Relaxed structures from a DFT study of 3C-SiC (F-43m) with Ti on 6.25% of the Si sites (3.0×10²¹ cm⁻³); periodic array of neutral dopants, at the undoped r2SCAN lattice

They can include metastable forms, forms that only their symmetry keeps from distorting, and reference structures, such as a clean host or a free molecule. Many lattices were held, and may come from another functional.

A doped cell (TiSi15C16), relaxed in r2SCAN on the undoped crystal's lattice:
{"group": "I-43m", "cell": {"a": 8.713}, "sites": [["C", "8c", 0.1324, 0.1324, 0.1324], ["C", "24g", 0.1241, 0.1241, 0.6248], ["Si", "6b", 0, 0, 0.5], ["Si", "24g", 0.0001, 0.2514, 0.2514], ["Ti", "2a", 0, 0, 0]]}
